Calculated properties

According to DFT-LDA, the neutral bismuth self-interstitial (Bi$_{\mathrm{i}}$) in BiGaGe$_{2}$Te$_{5}$ (R3m, #160) (36-atom supercell, elemental reference states) (remark: doubtful: it includes the strain energy of another functional's geometry) has a formation enthalpy of -0.38 eV. According to GGA-PBEsol, LaNi$_{2}$ScSn$_{2}$ (P$\bar{3}$m1, #164) has an elastic stiffness constant C$_{33}$ of 135.6 GPa, an elastic stiffness constant C$_{44}$ of 49.50 GPa and an isotropic Poisson ratio (VRH) of 0.284. At the DFT-LDA level, the (11-20) surface of MgPb3S4 (R-3m) (8.1 Å film) (remark: doubtful: it includes the strain energy of another functional's geometry) shows a surface energy σ of 0.52 J/m^2. According to r2SCAN+rVV10, AsS$_{2}$Y$_{3}$ (10$\bar{1}$0) (P$\bar{3}$m1, #164) (film 6.8 angstroms in thickness) has a DOS near E$_{F}$ (about ±0.2 eV) of 0.377 states/eV per atom. At the HSE level, CaPt$_{5}$Y$_{4}$ (101) (P4/mmm, #123) (film 10.2 angstroms in thickness) shows a calculated E$_{gap}$ of 0.00 eV. According to SCAN0, Zn3Mo2O9 (P21/m) has a calculated widest DOS gap near the Fermi level E$_{F}$ of 5.442 eV and a calculated energy gap between occupied and unoccupied states of 5.442 eV. At the HSE level, P substituting for N in SrTaNO2 (P4mm) (1 in 6) shows a calculated widest DOS gap near the Fermi level E$_{F}$ of 2.455 eV and a calculated energy gap between occupied and unoccupied states of 2.455 eV. Experiment gives undoped SrTaNO2 (tetragonal perovskite, I4/mcm) a band gap of 2.1 eV (powder, diffuse reflectance). At the PET-OMat-S (machine-learned potential) level, CrTi$_{2}$Zn (P4/mmm, #123) shows a volume of 14.9 Å^3/atom. At the N12 level, a neutral boron interstitial (B$_{\mathrm{i}}$) in Hf$_{2}$MoRu (P4/mmm, #123) (32-atom supercell, elemental reference states) (remark: doubtful: it includes the strain energy of another functional's geometry) shows a formation enthalpy of -0.56 eV. According to r2SCAN+SOC, Mg$_{2}$Pt$_{9}$Y (P4/mmm, #123) has a DOS near E$_{F}$ (about ±0.4 eV) of 0.744 states/eV per atom. At the HSE level, Ag$_{2}$MgS$_{4}$Si (100) (I$\bar{4}$2m, #121) (film 8.2 angstroms in thickness) shows a conduction band minimum below the vacuum level of 4.71 eV. According to GGA-PBEsol, Co$_{8}$Cu$_{4}$NiPd$_{2}$Pt (I4/mmm, #139) has a heat of formation of 0.11 eV atom⁻¹. According to r²SCAN, Mg substituting for Ge in ZnGeO3 (Pnma) (1 in 8) has a substitutional energy of 1.36 eV. According to DFT-LDA, the (101) surface of ScTi2Ga4 (I4/mmm) (8.3 Å film) has a DOS near E$_{F}$ (about ±0.2 eV) of 0.968 states/eV per atom. According to r²SCAN, Sn$_{4}$Ti$_{5}$ (P6$_{3}$/mcm, #193) has a cell parameter a of 8.357 angstrom and a cell length c of 5.654 angstrom. According to rev-vdW-DF2, a gallium dopant on a silicon site (Ga$_{\mathrm{Si}}$) in Co$_{2}$GePt$_{2}$Si (P4mm, #99) (sublattice concentration 1/4) (remark: doubtful: it includes the strain energy of another functional's geometry) has a substitutional energy of 1.14 eV.